First-principles data

At the DFT-HSE06 level, Fe incorporated on the Ta sublattice (Fe_Ta) in M-yttrium orthotantalate [C2/c] (1 out of 4) shows a calculated max. energy gap near EF of 2.465 eV, a calculated energy of the lowest unoccupied state relative to the highest occupied state of 2.465 eV, a M_tot per cell of 3 μB and a highest spin moment of any atom of 2.536 μB. When undoped YTaO4 (C2/c) is measured, the optical gap is 5.0 eV (single crystal, absorption edge from Tauc plots of polarized transmittance).
According to DFT-HSE06, vanadium incorporated on the Os sublattice in Rb₂OsF₂Br₄ [C2/m] (1 out of 4) (remark: doubtful) has a calculated max. energy gap near EF of 1.659 eV.
At the HSE06+D3(BJ) level, a neutral Mo vacancy (site 4 of 4) in Mo4S7Te [Cm] (24-atom cell) shows a calculated max. energy gap near EF of 0.384 eV and a calculated energy of the lowest unoccupied state relative to the highest occupied state of 0.384 eV.
At the PBEsol0 level, Ga2Se2Te [I41md] shows a calculated max. energy gap near EF of 3.240 eV and a calculated energy of the lowest unoccupied state relative to the highest occupied state of 3.240 eV.
At the HISS level, Ga incorporated on the Si sublattice (Ga_Si) in a sheet of silicon(IV) sulfide (SiS₂) (4.17% Ga doping) shows a calculated max. energy gap near EF of 2.291 eV, a M_tot per cell of 1 μB and a highest spin moment of any atom of 0.183 μB.
According to GW (G0W0@r2SCAN), Ni incorporated on the Zn sublattice (Ni_Zn) (site 2 of 2) in ordered Mg₀.₂Zn₀.₈O [Immm] (1 out of 20) has a calculated max. energy gap near EF of 3.139 eV and a calculated energy of the lowest unoccupied state relative to the highest occupied state of 3.139 eV. When Mg0.2Zn0.8O (wurtzite, P63mc) is measured, the band gap is 3.58 eV (film, 300 K, UV-Vis transmittance and reflectance).
At the r2SCAN+rVV10 level, Ru incorporated on the Zr sublattice (Ru_Zr) in lanthanum zirconium oxide pyrochlore (1 out of 8) (remark: doubtful) shows a calculated max. energy gap near EF of 1.010 eV.
According to vdW-DF-cx, Ba2NCl [R-3m] has a calculated max. energy gap near EF of 1.231 eV and a calculated energy of the lowest unoccupied state relative to the highest occupied state of 1.231 eV.
According to DD-PBE0, a neutral Ir vacancy in K2CuIrH6 [P-3m1] (60-atom cell) has a calculated max. energy gap near EF of 2.071 eV, a M_tot per cell of 1 μB and a highest spin moment of any atom of 0.168 μB.
According to RS-DDH, Cd substituting for Zn (site 2 of 2) in MgZn3O4 [Cmmm] (1 in 12) has a calculated max. energy gap near EF of 3.224 eV and a calculated energy of the lowest unoccupied state relative to the highest occupied state of 3.224 eV. Experimentally, Mg0.25Zn0.75O (alloy, wurtzite, P63mc) has a band gap of 3.8 eV (film, 300 K, optical absorption).
According to mTASK, zircon scandium orthovanadate has a calculated max. energy gap near EF of 3.671 eV and a calculated energy of the lowest unoccupied state relative to the highest occupied state of 3.671 eV. Experimentally, ScVO4 (I41/amd) has an optical gap of 3.49 eV (77 K, lowest band of the luminescence excitation spectrum).
According to DFT-r2SCAN, Hg incorporated on the In sublattice (Hg_In) (site 2 of 2) in NaScIn₂Cl₆ [R3] (1 out of 8) has a calculated max. energy gap near EF of 2.107 eV and a calculated energy of the lowest unoccupied state relative to the highest occupied state of 0.638 eV.
At the vdW-DF-C09 level, HfS3 [P21/m] shows a calculated max. energy gap near EF of 1.009 eV and a calculated energy of the lowest unoccupied state relative to the highest occupied state of 1.009 eV. As measured, it has a band gap of 2.45 eV (monoclinic P2_1/m, single crystal, UV-VIS absorption).
According to DD-RSH-CAM, neutral Ag on the Sc site (Ag_Sc) in Cs₂ScAgF₆ [Fm3̄m] (40-site supercell) has a calculated max. energy gap near EF of 4.800 eV, a calculated energy of the lowest unoccupied state relative to the highest occupied state of 1.074 eV, a M_tot per cell of 2 μB and a highest spin moment of any atom of 0.784 μB.
According to DFT-HSE06, Mn substituting for Fe in Ca2LaFeO6 [R-3] (1 in 4) (remark: not the ground state) has a calculated max. energy gap near EF of 1.506 eV, a calculated energy of the lowest unoccupied state relative to the highest occupied state of 0.310 eV, a M_tot per cell of 13 μB and a highest spin moment of any atom of 2.864 μB.
At the DFT-PBEsol level, a neutral Ga vacancy (site 2 of 4) in In2Ga6P7As [Cm] (32-atom cell) shows a calculated max. energy gap near EF of 0.634 eV and a calculated energy of the lowest unoccupied state relative to the highest occupied state of 0.000 eV.
At the DFT-HSE06 level, As incorporated on the N sublattice (As_N) (site 4 of 4) in ZnAl₄GeN₆ [Cm] (1 out of 18) shows a calculated max. energy gap near EF of 3.079 eV and a calculated energy of the lowest unoccupied state relative to the highest occupied state of 3.079 eV.
At the DFT-HSE06 level, a neutral H interstitial in KNa2YI6 [R3] (30-atom cell) shows a calculated max. energy gap near EF of 1.942 eV, a calculated energy of the lowest unoccupied state relative to the highest occupied state of 1.942 eV, a M_tot per cell of 1 μB and a highest spin moment of any atom of 0.228 μB.
At the DFT-HSE06 level, Se incorporated on the P sublattice (Se_P) (site 2 of 2) in MgP₂ [Pna2₁] (1 out of 16) shows a calculated max. energy gap near EF of 1.072 eV and a calculated energy of the lowest unoccupied state relative to the highest occupied state of 0.000 eV.
At the DFT-HSE06 level, Pd incorporated on the Al sublattice (Pd_Al) in cubic double perovskite strontium aluminum tantalate (1 out of 4) shows a calculated max. energy gap near EF of 1.590 eV, a calculated energy of the lowest unoccupied state relative to the highest occupied state of 0.000 eV, a M_tot per cell of 1 μB and a highest spin moment of any atom of 0.760 μB.
At the AM05 level, Sb incorporated on the S sublattice (Sb_S) (site 3 of 4) in Cd₆ZnS₄Se₃ [R3m] (1 out of 12) (remark: doubtful: the moment doesn't fit the electron count, so bands are partly filled on this k-mesh) shows a calculated max. energy gap near EF of 0.351 eV and a calculated energy of the lowest unoccupied state relative to the highest occupied state of 0.000 eV.
According to DFT-HSE06, H incorporated on the O sublattice (H_O) (next to 2 Zr) in K2NiF4-type Ba₂ZrO₄ (1 out of 20) has a calculated max. energy gap near EF of 4.536 eV and a calculated energy of the lowest unoccupied state relative to the highest occupied state of 0.000 eV.
At the DFT-r2SCAN level, Cl incorporated on the S sublattice (Cl_S) in ordered CdS₀.₂Te₀.₈ [I4̄m2] (1 out of 5) shows a calculated max. energy gap near EF of 1.024 eV and a calculated energy of the lowest unoccupied state relative to the highest occupied state of 0.000 eV.
At the DFT-PBEsol level, S incorporated on the Br sublattice (S_Br) (3-fold site) in KBr₂Cl [Cm] (1 out of 16) shows a calculated max. energy gap near EF of 1.062 eV and a calculated energy of the lowest unoccupied state relative to the highest occupied state of 0.310 eV.
At the r2SCAN-L level, Hf incorporated on the Pb sublattice (Hf_Pb) in rocksalt lead monoselenide [Fm3̄m] (3.7% Hf doping) shows a calculated max. energy gap near EF of 0.885 eV and a calculated energy of the lowest unoccupied state relative to the highest occupied state of 0.000 eV. When undoped PbSe (rocksalt, Fm-3m) is measured, the band gap is 0.26 eV (direct).
According to B3PW91, Cd₅ZnS₅Te [P3m1] (remark: doubtful) has a calculated max. energy gap near EF of 0.981 eV.
At the RS-DDH level, Al₆PAs₃Sb₂ [P3m1] shows a calculated max. energy gap near EF of 1.129 eV and a calculated energy of the lowest unoccupied state relative to the highest occupied state of 1.129 eV.
At the DFT-HSE06 level, rocksalt cadmium(II) sulfide [Fm3̄m] shows a calculated max. energy gap near EF of 1.178 eV and a calculated energy of the lowest unoccupied state relative to the highest occupied state of 1.178 eV. As measured, CdS (phase not stated) has a band gap of 2.42 eV (direct, bulk).
At the rVV10 level, Bi3Sb9Se11ClTe6 [Cm] shows a calculated max. energy gap near EF of 0.265 eV and a calculated energy of the lowest unoccupied state relative to the highest occupied state of 0.000 eV.
According to r2SCAN+D3(BJ), ordered GaP₀.₂Sb₀.₈ [I4̄] has a calculated max. energy gap near EF of 0.842 eV and a calculated energy of the lowest unoccupied state relative to the highest occupied state of 0.842 eV.
At the DFT-HSE06 level, Bi incorporated on the Mg sublattice (Bi_Mg) in orthorhombic magnesium germanium nitride (12.5% Bi doping) shows a calculated max. energy gap near EF of 1.219 eV, a calculated energy of the lowest unoccupied state relative to the highest occupied state of 1.177 eV, a M_tot per cell of 1 μB and a highest spin moment of any atom of 0.190 μB. In the lab, MgGeN2 (Pna21) shows a band gap of 4.28 eV (film, optical transmittance).
According to TASK, Cl incorporated on the Se sublattice (Cl_Se) (site 2 of 2) in Pb₆SSe₃Te₂ [C2/m] (11.1% Cl doping) has a calculated max. energy gap near EF of 1.562 eV and a calculated energy of the lowest unoccupied state relative to the highest occupied state of 0.000 eV.